DFT results

RbInS2 (I-42d), at 3 GPa
functional: PBEsol
V/N: 26 A^3/atom
observed: RbInS2 (C2/c) at ambient pressure: volume = 29.33 Å³/atom (diffraction)

Na2CoNiO4 (P-3m1), -0.8% biaxial strain in the (0001) plane
functional: CHGNet 0.3.0 (machine-learned potential)
V/N: 10 A^3/atom